Computed values

At the DFT-HSE06 level, gold indium boride (Au2In2B) [#71] shows a density of electronic states g(E) within roughly 0.2 eV on either side of the Fermi level of 0.273 states/eV per atom. At the optB88-vdW level, zirconium tungsten carbide (ZrW2C) [#194] shows a density of electronic states g(E) within roughly 0.2 eV on either side of the Fermi level of 0.733 states/eV per atom. At the PET-OMat-S (machine-learned potential) level, intermetallic CaCuSn [#129] shows a volume per atom of 24 Å³/atom. At the DFT-r2SCAN level, RaSnF6 [R-3] shows a computed energy gap of 6.3 eV. At the PET-OMat-S (machine-learned potential) level, Hg1 Li2 Si1 Te4 [#121] shows a C44 of 12.15 GPa, a ν_H of 0.293, an aggregate compressional wave velocity V_P of 2.879 km/s, a transverse sound velocity v_t of the polycrystalline aggregate of 1.558 km/s and an elastic-constant Debye temperature T_D of 164.3 K. According to PET-OMat-S (machine-learned potential), intermetallic CaMgAgLa [#216] has a compression modulus of 35 GPa. At the DFT-HSE06 level, AlRuGa [Cmcm] shows a compression modulus of 187 GPa. At the rigid-ion Morse (force field) level, β-Al2TiO5 [Cmcm] (-2% uniaxial strain along [001]) (remark: doubtful: it relaxed to a cell whose proportions differ from the given one's by over 8%) shows a ΔE vs. the undeformed cell of 2.272 meV per atom and a uniaxial stress (tension positive) of -3.682 GPa. According to DFT-PBEsol, ZnAl2S4 [P-42m] has a lowest zone-centre optic mode frequency (negative when imaginary) of 114.0 1/cm. In experiments on O3 Si1 Zn1 (ilmenite), the bulk modulus is 216 GPa (K' assumed 4, static compression XRD). According to BEEF-vdW, O3 Si1 Zn1 [#2] has a compression modulus of 71 GPa. According to rev-vdW-DF2, Au3Cu5 [Cmmm] (at 9 GPa) has a density of electronic states g(E) within roughly 0.2 eV on either side of the Fermi level of 0.280 states/eV per atom. According to DFT-HSE06, MnTe2 [P63/mmc] (remark: not the ground state) has a computed energy gap of 0.0 eV. According to r2SCAN+D4, cesium potassium chloride (CsK3Cl4) [#65] has a static relative permittivity of 5. At the DFT-r2SCAN level, intermetallic TiAuIn [#216] shows a density of 9.601 g cm⁻³, an average nearest-neighbor distance of 2.724 angstrom, an a of 6.290 angstrom and an average Ti-site bond length (4 nearest neighbors) of 2.724 angstrom. According to DFT-HSE06, yttrium titanium germanide (YTiGe) [#129] (on the lattice of YZrGe) has a density of electronic states g(E) within roughly 0.2 eV on either side of the Fermi level of 0.790 states/eV per atom. At the MS0 level, Nb2MoZn [P4/mmm] shows a formation energy from the elements of -0.1 eV atom⁻¹. At the DFT-r2SCAN level, intermetallic ZrIrCoAl [#216] shows a volume per atom of 15 Å³/atom. According to MS-B86bl, Cu2 S1 Te2 Ti1 [#12] (remark: doubtful: it includes the strain energy of another functional's geometry) has a formation energy from the elements of -0.5 eV atom⁻¹. When ZrAs (P63/mmc) is measured, the volume is 20.16 Å³/atom (diffraction). According to DFT (LDA), zirconium arsenide (ZrAs) [#186] has a volume per atom of 25 Å³/atom. In experiments on K2ThCu2S4 (C2/m) at ambient pressure, the band gap is 2.17 eV (optical measurement). According to r2SCAN+D3(BJ), potassium thorium copper sulfide (K2ThCu2S4) [#12] (at 6 GPa) has a computed E_g^dir of 1.039 eV. According to DFT-r2SCAN, sodium tin hydride (NaSnH) [#11] has a volume per atom of 22 Å³/atom. At the DFT-r2SCAN level, Pb3 Se2 Sn2 Te3 [#160] (-1.6% uniaxial strain along [1-100]) shows a volume per atom of 31 Å³/atom. At the r2SCAN+D3(BJ) level, tungsten molybdenum sulfide (WMo3S8) [#187] shows a lowest zone-centre optic mode frequency (negative when imaginary) of 19.97 1/cm. According to HSE06+BSE, tetragonal SrHfO3 [I4/mcm] (+1.5% biaxial strain in the (100) plane) has a n at 589 nm including e–h interaction of 2.137.